CdMg3SeTe3 (space group Pmm2, orthorhombic) by PBEsol → average volume per atom 31.8 Å³ per atom
α-Ti (space group P63/mmc) by PBE → average volume per atom 17.3 Å³ per atom [lab value: volume = 17.66 Å³/atom (diffraction)]
MgZnTe2 (space group P3m1) by SevenNet-0 (machine-learned potential) → average volume per atom 32.0 Å³ per atom
sillimanite (Al2SiO5) (space group Pnma, orthorhombic), uniaxial strain ∥ [001]: +2% by PBEsol → average volume per atom 10.6 Å³ per atom [lab value: unstrained Al2SiO5 (Pnma): volume = 10.35 Å³/atom (diffraction)]
chalcopyrite copper gallium diselenide by PBEsol+D3(BJ) → average volume per atom 21.3 Å³ per atom [lab value: volume = 21.76 Å³/atom (293 K, diffraction)]
Ti2NbAlC2 (space group P3m1, trigonal), under 3 GPa by r2SCAN → average volume per atom 12.7 Å³ per atom
Ta2W3VC6 (space group Cm, monoclinic) by PBEsol → average volume per atom 10.5 Å³ per atom
Hf2Ge (space group I4/mcm, tetragonal), +3% isotropic strain within the (100) plane by r2SCAN → average volume per atom 19.9 Å³ per atom
ZrSi2O6 (space group C222), +3.6% biaxial strain in the (001) plane by SevenNet-0+D3(BJ) (machine-learned potential) → average volume per atom 17.8 Å³ per atom
ordered W0.25Mo0.75N (space group P-3m1, trigonal), +1% isotropic strain within the (0001) plane by PBE → average volume per atom 10.3 Å³ per atom
Al (space group Im-3m) by MACE-MPA-0 (machine-learned potential) → average volume per atom 16.8 Å³ per atom [lab value: Al (Fm-3m): volume = 16.60 Å³/atom (diffraction)]
ZrNb3WC5 (space group R3m, rhombohedral) by PBE → average volume per atom 11.3 Å³ per atom
Hf2N (space group P42/mnm), +3.6% biaxial strain in the (001) plane by r2SCAN → average volume per atom 16.1 Å³ per atom
Cd2AsCl (space group P3m1, trigonal), -3.6% isotropic strain within the (0001) plane by PBE → average volume per atom 29.9 Å³ per atom
cubic perovskite potassium niobate, uniaxial strain ∥ [111]: +2.4% by LDA → average volume per atom 12.5 Å³ per atom [lab value: unstrained KNbO3 (P4mm): volume = 12.98 Å³/atom (diffraction)]
rock-salt calcium sulfide by PET-OMAD-S (machine-learned potential) → average volume per atom 22.3 Å³ per atom [lab value: volume = 23.03 Å³/atom (diffraction)]
AuCuIn (space group Cmcm, orthorhombic), -1% isotropic strain within the (001) plane by PBE → average volume per atom 17.5 Å³ per atom
NiFe (space group Pm-3m) by PBE → average volume per atom 11.6 Å³ per atom [lab value: NiFe (P4/mmm): volume = 11.49 Å³/atom (diffraction)]
Ba2TiSnO6 (space group P4/mmm, tetragonal), -2.25% isotropic strain within the (001) plane by PBEsol → average volume per atom 12.9 Å³ per atom
TaMo2WAs6 (space group Cm), +3% uniaxial strain along [010] by PBEsol → average volume per atom 17.5 Å³ per atom
MnPtP (space group F-43m) by PBE → average volume per atom 16.8 Å³ per atom
Y2ScAlN4 (space group P4mm) by LDA → average volume per atom 12.1 Å³ per atom
AsSbSTe2 (space group Pm, monoclinic) by PBEsol → average volume per atom 27.5 Å³ per atom
RuNiAl2 (space group P4/mmm, tetragonal) by PBEsol → average volume per atom 12.6 Å³ per atom
NaAg4Br5 (space group C2/m, monoclinic), +0.8% isotropic strain within the (001) plane by GFN1-xTB (tight binding) → average volume per atom 24.8 Å³ per atom
Ga2AlSb3 (space group Imm2, orthorhombic), uniaxial strain ∥ [100]: -1% by PBEsol → average volume per atom 28.7 Å³ per atom
VO2 (space group P21/c) by PBE → average volume per atom 9.4 Å³ per atom [lab value: volume = 9.84 Å³/atom (diffraction)]
FeCuIr4Se8 (space group F-43m, cubic), uniaxial strain ∥ [001]: +0.5% by PET-OMat-S (machine-learned potential) (remark: not the ground state) → average volume per atom 20.5 Å³ per atom
Li4YTaO6 (space group C2, monoclinic) by PBE → average volume per atom 10.5 Å³ per atom
PtPb3P2 (space group P1, triclinic) by PBEsol → average volume per atom 24.9 Å³ per atom
cubic MgTi2O4, +1% isotropic strain within the (001) plane by MACE-MPA-0 (machine-learned potential) → average volume per atom 11.2 Å³ per atom
alpha-magnesium sulfate by PET-MAD-S 1.6 (machine-learned potential) → average volume per atom 11.0 Å³ per atom [lab value: volume = 11.03 Å³/atom (300 K, diffraction)]